First-principles data

- Cu5Zn4Sn (space group P4/mmm): r2SCAN+SOC theoretical band gap 0.0 eV
- AsK2Li4Sb (space group No. 25), +1.5% biaxial strain in the (001) plane: DD-r2SCANH theoretical band gap 1.8 eV
- C10H5ClO3 (space group No. 2): RS-DDH theoretical band gap 5.3 eV
- CoFeNi6 (space group No. 63), -0.5% biaxial strain in the (010) plane: HSE06 theoretical band gap 0.0 eV
- Nb2Si2CGe3 (space group Cmm2): r2SCAN theoretical band gap 0.0 eV
- barium metaniobate (space group No. 51), +2.4% biaxial strain in the (001) plane, other dimensions held: B3LYP theoretical band gap 3.4 eV; vs expt.: unstrained BaNb2O6 (C2221): band gap = 3.84 eV (powder, diffuse reflectance)
- Al6BaMn (space group No. 123): r2SCAN theoretical band gap 0.0 eV
- BrCl5Cs2Sn (space group No. 107), on the lattice of Cs2GeCl5Br: r2SCAN+D3(BJ) theoretical band gap 2.7 eV
- TaNb2Ni2Al7 (space group Cm), -1.5% uniaxial strain along [010]: HSE06 theoretical band gap 0.0 eV
- AlCuIrZr (space group No. 131): r2SCAN theoretical band gap 0.0 eV
- YWP3 (space group Cmcm): SCAN+rVV10 theoretical band gap 0.0 eV
- Al3GaP4 (space group No. 25): GW (G0W0 from r2SCAN) theoretical band gap 2.5 eV